orthorhombic LaYO3 (Pnma) / r²SCAN / low-frequency dielectric constant: 39.8 [observed: LaYO3 (Pnma): static permittivity 29 (film, La2O3 and Y2O3 combined 1:1)]
Hg2SO4 (P2/c) / r2SCAN+D4 / E_f: -1.08 eV atom⁻¹ [observed: formation enthalpy -740 kJ/mol, or -1.1 eV/atom (298.15 K, CODATA evaluation of measurements)]
BN (Fm-3m) / r²SCAN / net magnetic moment μ: 0.00 μB per atom
half-Heusler MgCuSb / r²SCAN / D_calc: 5.88 g/cc / energy relative to competing phases: -50 meV per atom / cohesive energy E_c: 3.05 eV atom⁻¹ / Fermi-level density of states: 0.11 per eV per atom
Heusler LuPd2Pb (Fm-3m, No. 225) / r²SCAN / E_f: -0.72 eV atom⁻¹
Rh8Cu3AlSn4 (Pm-3m, No. 221), element: Sn / r2SCAN, harmonic / 1D u_rms(Sn) at 298 K (r2SCAN): 0.066 Å
Na3HSe (Pm-3m, No. 221) / HSE06 / calculated E_g: 3.90 eV
Li2O2 (Cmce, No. 64) / r²SCAN (remark: without LO-TO splitting) / maximum zone-center phonon frequency (no LO-TO splitting): 916 cm⁻¹ [observed: Li2O2 (P63/mmc): highest zone-centre phonon 788 cm⁻¹ (powder, Raman)]
SnPO3 (P21/c) / r²SCAN / average volume per atom: 20.7 A^3/atom
CuHgSI (Pmc21, No. 26) / r2SCAN+D4 / E_f: -0.25 eV atom⁻¹
Li2PtP (F-43m, No. 216) / r²SCAN / calculated E_g: 0.00 eV
Mn2O3 (C2/c) / r2SCAN+U / D_calc: 5.05 g/cc [observed: Mn2O3 (phase not stated): density 4.89 g/cm³ (298 K)]